DFT results

RuCoPt2Al6 [P3m1]
functional: SevenNet-0 (machine-learned potential)
lowest Γ-point phonon frequency excluding acoustic modes (imaginary reported as negative): 48.33 cm-1

In2Ag2Sn3 [I4/mmm]
functional: PBEsol
lowest Γ-point phonon frequency excluding acoustic modes (imaginary reported as negative): 17.45 cm-1

MgSc3Au2 [P4/mmm]
functional: PET-OMat-S (machine-learned potential)
lowest Γ-point phonon frequency excluding acoustic modes (imaginary reported as negative): 51.16 cm-1

AgTi4 [R-3m]
functional: PBEsol
lowest Γ-point phonon frequency excluding acoustic modes (imaginary reported as negative): 60.95 cm-1

vacancy-ordered double perovskite rubidium hexachloroplatinate [Fm-3m], under biaxial strain of +0.5% in the (001) plane
functional: r2SCAN
lowest Γ-point phonon frequency excluding acoustic modes (imaginary reported as negative): 48.27 cm-1
average electronic part of the relative permittivity: 3.090
mean long-wavelength refractive index: 1.758
birefringence Δn (ne − no): 0.000
lab value: unstrained Rb2PtCl6 (Fm-3m): refractive index = 1.817 (powder, at 589 nm, grain immersion in white light)

YTiPt6 [P4/mmm]
functional: PBEsol
lowest Γ-point phonon frequency excluding acoustic modes (imaginary reported as negative): 87.69 cm-1

Mg3Hg2Se2Te3 [Imm2]
functional: MACE-MPA-0 (machine-learned potential)
lowest Γ-point phonon frequency excluding acoustic modes (imaginary reported as negative): 19.31 cm-1

Ti4CoZn3 [P4/mmm]
functional: PBEsol
lowest Γ-point phonon frequency excluding acoustic modes (imaginary reported as negative): 70.90 cm-1